Simulation summary

monoclinic Ru2Si (C2/m, #12), (001) surface, slab thickness = 5.4 Å by HSE -> work function 4.5 eV
1T-TiS2, substitutional Zn impurity at the Ti site, substituted fraction x = 1/9 by HSE -> calculated widest gap near the Fermi level 0.755 eV, calculated gap between filled and empty levels 0.000 eV [measured: TiS2 (P-3m1): band gap = 0.3 eV (give or take 0.1, an indirect gap, at an unstated temperature, by angle-resolved photoemission, on a nearly stoichiometric sample)]
RhPd4Ni4, (100)-oriented film, approximately 8 Å thick, indexed in the ordered unit cell, with Co on the outermost Ni sites by HSE -> magnetic moment 1.0 μB/atom
cubic AlB3N4 (P-43m, #215), neutral N self-interstitial, 32-atom supercell, referenced to the pure elements by r²SCAN -> formation energy 5.6 eV
monoclinic Ag2Pt2AlGa (Pm, #6) by r²SCAN -> density of states within about 0.4 eV of the Fermi level 0.241 states/eV per atom, energy of mixing from Ag4AlGa and Pt4AlGa in the Pmc21 structure -83.44 meV/atom
hexagonal Zr6VGa2 (P-62m, #189) by vdW-DF3-opt2 (remark: doubtful: it includes the strain energy of another functional's geometry) -> formation energy -0.3 eV/atom
orthorhombic Sr3AsBi (Pmmn, #59), (100) surface, slab thickness = 9.6 Å by r²SCAN -> surface energy 0.7 J/m2
high-temperature Ru2Ge3, substitutional Fe impurity at the Ge site (5-fold site), substituted fraction x = 1/24 by vdW-DF-cx (remark: doubtful: it includes the strain energy of another functional's geometry) -> substitution energy 2.6 eV
tetragonal Fe5Pt4Pd (P4/mmm, #123) by HSE -> density of states within about 0.2 eV of the Fermi level 0.410 states/eV per atom, spin polarisation near the Fermi level -49.64 %, largest spin moment on one atom 3.443 μB
orthorhombic Hg3SSe2 (Cmc21, #36), (100) surface, slab thickness = 19.2 Å by r²SCAN -> calculated smallest direct gap 0.381 eV
gittinsite (CaZrSi2O7), substitutional Bi impurity at the Si site, substituted fraction x = 1/6 by r2SCAN+D3(BJ)-ATM -> net spin moment of the cell 1 μB, largest spin moment on one atom 0.291 μB
triclinic CoSb2O3Br2 (P-1, #2), isolated sheet, 2-layer slab by LDA+U (remark: not the ground state) -> largest spin moment on one atom 2.574 μB
trigonal Ti2TaW2N5 (P3m1, #156), substitutional P impurity at the N site (next to 3 Ta and 3 Ti), substituted fraction x = 1/20 by HSE -> density of states within about 0.4 eV of the Fermi level 0.306 states/eV per atom
rhombohedral Mn2ZnC (R3m, #160), (11-20) surface, slab thickness = 8.4 Å by GGA-PBEsol -> magnetic moment 1.0 μB/atom
orthorhombic Ca2In3 (Fdd2, #43), (100) surface, slab thickness = 5.4 Å by HSE -> calculated band gap 0.0 eV
orthorhombic V5Au (Cmmm, #65), substitutional Ag impurity at the Au site, substituted fraction x = 1/4 by DFT-LDA -> density of states within about 0.4 eV of the Fermi level 1.058 states/eV per atom